DFT results

Within GGA-PBEsol, the Si_As defect in ordered CsSrP0.5As0.5 [P4mm, tetragonal] (25% Si-doped) (remark: doubtful) is found to have a calculated largest E_g near the Fermi energy of 0.765 eV.
Within r2SCAN meta-GGA, Zn4Mg3S5Se2 [R3m, rhombohedral] is found to have a calculated largest E_g near the Fermi energy of 2.455 eV and a calculated HOMO-LUMO energy gap ΔE_HL of 2.455 eV.
Within r2SCAN+D3(BJ), Sb2S2Se [R3m, rhombohedral] is found to have a calculated largest E_g near the Fermi energy of 0.485 eV and a calculated HOMO-LUMO energy gap ΔE_HL of 0.485 eV. In the lab, Sb2S2Se (alloy, Pnma) shows a band gap of 1.42 eV (film, optical transmission).
The O_i^{0} defect in ordered Sc0.2In0.4Ga0.4N [R3m, rhombohedral] (supercell of 30 atoms) was studied in r2SCAN meta-GGA, where its calculated largest E_g near the Fermi energy equals 1.117 eV and its calculated HOMO-LUMO energy gap ΔE_HL equals 1.117 eV.
Within HSE06 hybrid DFT, ordered ZnS0.5Se0.5 [Cm, monoclinic] is found to have a calculated largest E_g near the Fermi energy of 2.673 eV and a calculated HOMO-LUMO energy gap ΔE_HL of 2.673 eV.
Within HSE06 hybrid DFT, S substituting for O (1-fold site) in Bi2TiO5 [Cmc21] (1 in 20) is found to have a calculated largest E_g near the Fermi energy of 3.596 eV and a calculated HOMO-LUMO energy gap ΔE_HL of 3.596 eV.
The V_Zr^{0} defect in ZrAgScS4 [Imma, orthorhombic] (supercell of 28 atoms) was studied in optB88-vdW, where its calculated largest E_g near the Fermi energy equals 0.605 eV and its calculated HOMO-LUMO energy gap ΔE_HL equals 0.000 eV.
The Se_S^{0} defect in Y4N2S2Se [C2/m, monoclinic] (supercell of 27 atoms) was studied in RS-DDH, where its calculated largest E_g near the Fermi energy equals 2.472 eV and its calculated HOMO-LUMO energy gap ΔE_HL equals 2.472 eV.
MgCdSTe [Pmm2] was studied in CAM-B3LYP, where its calculated largest E_g near the Fermi energy equals 4.565 eV and its calculated HOMO-LUMO energy gap ΔE_HL equals 4.565 eV.
Within r2SCAN0, ZnSiO3 (zinc metasilicate) [Ibam, orthorhombic] is found to have a calculated largest E_g near the Fermi energy of 6.403 eV and a calculated HOMO-LUMO energy gap ΔE_HL of 6.403 eV.
V substituting for Mg in orthorhombic MgGeN2 [Pna21] (1 in 8) was studied in DSH (remark: doubtful), where its calculated largest E_g near the Fermi energy equals 2.618 eV. In the lab, MgGeN2 (Pna21) shows a band gap of 4.28 eV (film, optical transmittance).
Within HSE06 hybrid DFT, SnPb2Se3 [P2/m, monoclinic] is found to have a calculated largest E_g near the Fermi energy of 0.300 eV and a calculated HOMO-LUMO energy gap ΔE_HL of 0.300 eV. When SnPb2Se3 (alloy, Fm-3m) is measured, the band gap is 0.1 eV (film, doped, 2 K, infrared Landau-level magneto-spectroscopy).